Calculated properties

Compound	Symmetry	Case	Method	Remark	Result	observed
LaFeGe3	I4mm	-	MS0	-	mean density of states in a window of roughly ±0.2 eV centred on E_F 0.443 states/eV per atom	-
Si4C3Ge	P-43m	at 16 GPa	WC	-	mean density of states in a window of roughly ±0.2 eV centred on E_F 0.168 states/eV per atom	-
D019 InTi₃	-	-	LDA (VWN)	-	mean density of states in a window of roughly ±0.2 eV centred on E_F 1.051 states/eV per atom	-
CaPt3P	I4mm	-	rev-vdW-DF2	-	mean density of states in a window of roughly ±0.2 eV centred on E_F 0.585 states/eV per atom	-
GaPdPt₂	Fmmm	-	LAK	-	mean density of states in a window of roughly ±0.2 eV centred on E_F 0.553 states/eV per atom	-
MgPtPd2	P4/mmm	+2% biaxial strain in the (001) plane, other dimensions held	DFT-r2SCAN	-	mean density of states in a window of roughly ±0.2 eV centred on E_F 0.931 states/eV per atom; Fermi velocity averaged over the Fermi surface 3.774 10⁵ m/s; strain energy 11.60 meV atom⁻¹; direction-averaged in-plane stress σ_ip (positive for tension) 5.886 GPa	-
Zr₂P₂O	C2/m	-	DFT-r2SCAN	-	mean density of states in a window of roughly ±0.2 eV centred on E_F 0.147 states/eV per atom	-
RuSi	P4/nmm	in the PtSi lattice	MS2	-	mean density of states in a window of roughly ±0.2 eV centred on E_F 0.646 states/eV per atom; Fermi velocity averaged over the Fermi surface 3.703 10⁵ m/s; spin polarisation of the electronic states near the Fermi level 13.88 %; largest local magnetic moment (spin contribution) 0.585 μB	-
Sn₄AgIr	P4/mmm	-	HSEsol+SOC	-	mean density of states in a window of roughly ±0.2 eV centred on E_F 0.399 states/eV per atom	-
AgTi₆Ge	P-6m2	-	DFT-r2SCAN	doubtful: the average over energy may be far from the value at the Fermi level itself, and can even change the other way	mean density of states in a window of roughly ±0.2 eV centred on E_F 1.046 states/eV per atom	-
In₃AgSr₂	Cm	-	BLYP	-	mean density of states in a window of roughly ±0.2 eV centred on E_F 0.525 states/eV per atom	-
anti-ThCr2Si2-type BiGd₂O₂	-	(001)-plane biaxial strain: +2%, cell clamped out of plane	SCAN+rVV10	-	mean density of states in a window of roughly ±0.2 eV centred on E_F 0.126 states/eV per atom; spin polarisation of the electronic states near the Fermi level -2.46 %; largest local magnetic moment (spin contribution) 6.841 μB	-
Rh2Co3Ni	C2/m	+2% uniaxial strain along [001]	DFT (LDA)	-	mean density of states in a window of roughly ±0.2 eV centred on E_F 1.551 states/eV per atom; spin polarisation of the electronic states near the Fermi level -14.30 %; largest local magnetic moment (spin contribution) 1.725 μB	-
Al₂Ti₅	C2/m	external pressure of 6 GPa	DFT-PBEsol	-	mean density of states in a window of roughly ±0.2 eV centred on E_F 1.004 states/eV per atom	-
CuV	P4/mmm	-	TM	doubtful	mean density of states in a window of roughly ±0.2 eV centred on E_F 1.212 states/eV per atom	-
Zn₂TiSi	P4/mmm	-	DFT-HSE06	-	mean density of states in a window of roughly ±0.2 eV centred on E_F 0.211 states/eV per atom; Fermi velocity averaged over the Fermi surface 8.305 10⁵ m/s; VRH shear modulus G 81.55 GPa; Hill-averaged Young's modulus 200.6 GPa; elastic constant C11 238.4 GPa; elastic constant C12 77.87 GPa	-
Al₂GaCuLa	Imm2	-	DFT-HSE06	-	mean density of states in a window of roughly ±0.2 eV centred on E_F 0.228 states/eV per atom	-
Ga₅N₃PAs	Imm2	-	DFT-PBEsol	-	mean density of states in a window of roughly ±0.2 eV centred on E_F 0.074 states/eV per atom; VRH shear modulus G 63.57 GPa; Hill-averaged Young's modulus 163.2 GPa; isotropic Poisson ratio (VRH) 0.284; Vickers hardness predicted by an empirical model 9.599 GPa; polycrystalline longitudinal elastic wave velocity v_l 6.145 km/s	-
AlRh₂Li	Fm-3m	-	DFT-PBEsol	-	mean density of states in a window of roughly ±0.2 eV centred on E_F 0.705 states/eV per atom; Fermi velocity averaged over the Fermi surface 5.448 10⁵ m/s	-
TaTiCd	P4/nmm	-	DFT-r2SCAN	-	mean density of states in a window of roughly ±0.2 eV centred on E_F 0.688 states/eV per atom; orientationally averaged unscreened plasma frequency 3.627 eV; basal-plane Drude plasma energy ħω_p 4.282 eV; c-axis unscreened plasma energy 1.674 eV; directionally averaged resistivity–mean free path product 15.98 10⁻¹⁶ Ω m²; ρ_0λ within the basal plane 11.56 10⁻¹⁶ Ω m²	-
SrCuGe2	R-3m	-	HISS+SOC	-	mean density of states in a window of roughly ±0.2 eV centred on E_F 0.238 states/eV per atom; Fermi velocity averaged over the Fermi surface 8.682 10⁵ m/s	-
PbSrP	P4/nmm	-	DFT-HSE06	-	mean density of states in a window of roughly ±0.2 eV centred on E_F 0.228 states/eV per atom	-
W₃S₂Se₄	P3m1	-	rVV10	doubtful	mean density of states in a window of roughly ±0.2 eV centred on E_F 0.413 states/eV per atom	-
TaLaPO	P4/nmm	-	DFT-r2SCAN	-	mean density of states in a window of roughly ±0.2 eV centred on E_F 0.383 states/eV per atom	-
Ga₃InAsSb₃	P3m1	in the InGa₃PSb₃ lattice	GAM	-	mean density of states in a window of roughly ±0.2 eV centred on E_F 0.061 states/eV per atom	-
AlGa₂InSb₄	C2/m	-	DFT (LDA)	-	mean density of states in a window of roughly ±0.2 eV centred on E_F 0.498 states/eV per atom	-
Ta3Pd2Zn	P4mm	-	optB86b-vdW	-	mean density of states in a window of roughly ±0.2 eV centred on E_F 0.758 states/eV per atom	-
Cu₃Ti	P6₃/mmc	in the TiRh₃ lattice	DFT (LDA)	-	mean density of states in a window of roughly ±0.2 eV centred on E_F 1.063 states/eV per atom	-
V₄NbTi	F-43m	-	DFT-HSE06	-	mean density of states in a window of roughly ±0.2 eV centred on E_F 1.587 states/eV per atom	-
Hf2Ge	I4/mcm	+1.5% shear strain between [001] and [110]	DFT (LDA)	-	mean density of states in a window of roughly ±0.2 eV centred on E_F 0.403 states/eV per atom	-
Al₂CuCo₃	P4mm	(001)-plane biaxial strain: +3%, cell clamped out of plane	DFT-r2SCAN	-	mean density of states in a window of roughly ±0.2 eV centred on E_F 0.734 states/eV per atom; spin polarisation of the electronic states near the Fermi level -55.05 %; largest local magnetic moment (spin contribution) 1.797 μB; strain energy 15.45 meV atom⁻¹; direction-averaged in-plane stress σ_ip (positive for tension) 7.339 GPa	-
Fe₂Sr₃O₅	Immm	-	DFT-PBEsol	-	mean density of states in a window of roughly ±0.2 eV centred on E_F 0.492 states/eV per atom; spin polarisation of the electronic states near the Fermi level -69.78 %; largest local magnetic moment (spin contribution) 2.190 μB	ordered moment 2.76 μB (for Fe, 1.4 K, neutron powder diffraction)